r2SCAN+rVV10 gives Ni substituting for Pt (4-fold site) in Sr2Pt3AgSn4 (P-4m2) (1 in 12) a substitution energy of 1.21 eV. optB88-vdW gives an isolated sheet of MnCa2I6 (No. 148) (2L) an ionization energy of 6.10 eV. r2SCAN gives Co5Ru2(0001) (No. 166) (thickness t = 14.2 Å) a work function of 5.35 eV. r2SCAN predicts that BiAg4Li2Rb6Sb3 (No. 8) has a mean electron effective mass of 0.37 m_e. HSE06 gives Bi2Sc2La2P(100) (No. 139) (thickness t = 9.7 Å) (remark: doubtful: it includes the strain energy of another functional's geometry) a surface energy of 0.78 J/m2. HSE06 predicts that HgGeS(11-20) (No. 156) (thickness t = 8.9 Å) has a calculated band gap of 1.06 eV. PET-MAD-S 1.6 (machine-learned potential) gives ordered MgSe0.8Te0.2 (No. 119) (remark: without LO-TO splitting) a highest zone-center phonon frequency of 326 cm-1. PBEsol predicts that Pt2Ni2Co (No. 5) has a density of states within about 0.4 eV of the Fermi level of 1.329 states/eV per atom, a spin polarisation near the Fermi level of -44.87 % and a largest spin moment on one atom of 1.818 μB. HISS+SOC gives Al4PtGe(101) (No. 123) (thickness t = 3.4 Å) a density of states within about 0.2 eV of the Fermi level of 0.249 states/eV per atom. r2SCAN gives SrFe2OSe2 (Pmmn) (remark: not the ground state) a largest spin moment on one atom of 3.325 μB. In the lab, it shows an ordered moment of 3.46 μB (for Fe, 10 K, neutron powder diffraction). PBEsol predicts that RuFeBa3O8 (No. 160) has a formation energy of -1.98 eV/atom. B3PW91 predicts that Hf3ZrO8 (P-42m) (remark: doubtful: it includes the strain energy of another functional's geometry) has an energy of mixing from ZrO2 and HfO2 in the P4/nbm structure of 1.860 meV/atom. LDA predicts that a Sn atom occupying an Al lattice site (site 2 of 2) in D022 Al3Nb (substituted fraction x = 1/27) (remark: doubtful: it includes the strain energy of another functional's geometry) has a substitution energy of 0.95 eV. r2SCAN+rVV10 predicts that a neutral vacancy on the O sublattice (site 2 of 4) in BiNiLaBaO6 (No. 8) (30-atom simulation cell) has a calculated widest gap near the Fermi level of 0.300 eV and a calculated gap between filled and empty levels of 0.300 eV. rVV10 predicts that an isolated sheet of PtZrSSe3 (No. 6) (2L) has a cleavage energy of 0.48 J/m2. LDA gives a Ge atom occupying an Al lattice site in Al12V (No. 204) (substituted fraction x = 1/24) (remark: doubtful: it includes the strain energy of another functional's geometry) a substitution energy of -0.02 eV. mTASK predicts that Ir2YB2(010) (No. 70) (thickness t = 9.2 Å) has a work function of 4.08 eV. r2SCAN gives Al3NiHf2 (No. 166) a lattice constant a of 5.211 Å and a lattice constant c of 12.28 Å. DSH gives Sn2HfGeO8 (No. 71) a calculated widest gap near the Fermi level of 4.344 eV and a calculated gap between filled and empty levels of 4.344 eV. PBEsol predicts that a N atom occupying an O lattice site (6-fold site) in IrMgNa2O4 (No. 10) (4.17% N doping) has a density of states within about 0.4 eV of the Fermi level of 0.405 states/eV per atom, a spin polarisation near the Fermi level of -30.06 %, a net spin moment of the cell of 2.005 μB and a largest spin moment on one atom of 0.480 μB. HSE06 predicts that the (100) surface of NbRh2Zn (I4/mmm) (8.1 Å film) has a calculated band gap of 0.00 eV. optB88-vdW gives a Se atom occupying a N lattice site in Mo2CrCN2 (No. 187) (substituted fraction x = 1/8) (remark: doubtful: it includes the strain energy of another functional's geometry) a substitution energy of 3.38 eV. revTPSS gives a neutral Ag antisite on the Sb site in AgNaRbSb (No. 11) (32-atom simulation cell) (remark: doubtful) a net spin moment of the cell of 0.206 μB and a largest spin moment on one atom of 0.008 μB. r2SCAN predicts that the (110) surface of MgCd4O5 (I4/mmm) (6.9 Å film) has a surface energy of 0.71 J/m2. r2SCAN gives Sc4SeS3 (P63/mmc) a lattice constant a of 3.701 Å and a lattice constant c of 24.70 Å. r2SCAN+rVV10 gives NiMn2RhSe8 (No. 12) (remark: not the ground state) a density of states within about 0.4 eV of the Fermi level of 0.363 states/eV per atom, a spin polarisation near the Fermi level of 17.14 %, a shear modulus (Hill average) of 20.46 GPa, a Young's modulus (Hill average) of 53.79 GPa, a largest spin moment on one atom of 3.320 μB and an energy of mixing from RhNi3Se8 and RhMn3Se8 in the P-3m1 structure of 16.91 meV/atom. r2SCAN gives a neutral vacancy on the Pt sublattice (site 1 of 4) in Pt7HfCa2P3 (No. 119) (26-atom host supercell, chemical potentials taken from the elemental phases) a formation energy of 2.04 eV. HISS predicts that FeNaGe2O6 (No. 15) (remark: not the ground state) has a largest spin moment on one atom of 4.226 μB. Experiment gives it an ordered moment of 3.857 μB (for Fe, 1.5 K, neutron powder diffraction). r2SCAN gives PtIr (No. 129) a density of states within about 0.2 eV of the Fermi level of 1.024 states/eV per atom and a mean Fermi velocity of 4.805 10⁵ m/s. evGW@r2SCAN gives GaAlCu2Se2Te2 (No. 5) a calculated band gap of 1.27 eV. r2SCAN+SOC predicts that SnIn2Rh2(10-10) (No. 164) (thickness t = 3.8 Å) (remark: doubtful: it includes the strain energy of another functional's geometry) has a surface energy of 1.40 J/m2. HISS predicts that a (010) film of Bi2InSbTe6 (about 10 Å thick (on the ordered crystal's own axes)) has a calculated band gap of 0.00 eV.